Sc$_2$Co [I4/mcm, no. 140]
functional: HSE06+D3
formation energy per atom: -0.1 eV per atom
measured: formation enthalpy -80.2 kJ/mol (give or take 0.02, by direct synthesis calorimetry)

Rb$_4$Ge(P$_2$S$_6$)$_2$ [C2/c, no. 15]
functional: B3LYP
formation energy per atom: -0.8 eV per atom

Nb$_5$Ga$_3$ [I4/mcm, no. 140]
functional: HSE06+D3
formation energy per atom: -0.5 eV per atom
measured: formation enthalpy -212 kJ/mol (powder, high-temperature direct synthesis calorimetry)

SrAl2O4 [P21]
functional: PBE0
formation energy per atom: -3.2 eV per atom
measured: formation enthalpy -2325 kJ/mol (298 K, Barin's thermochemical tables)

Li$_2$WO$_3$(TeO$_3$) [P2$_1$/c, no. 14]
functional: HSE
formation energy per atom: -1.9 eV per atom

ScRh3 [Pm-3m]
functional: r2SCANh
formation energy per atom: -0.7 eV per atom
measured: formation enthalpy -206.8 kJ/mol (powder, direct synthesis calorimetry)

LaNi$_{12}$B$_6$ [Cmc2$_1$, no. 36]
functional: r2SCAN0
formation energy per atom: -0.3 eV per atom

PbSiO3 [P2/c]
functional: revPBE+D3
formation energy per atom: -2.1 eV per atom
measured: formation enthalpy -1146 kJ/mol (monoclinic)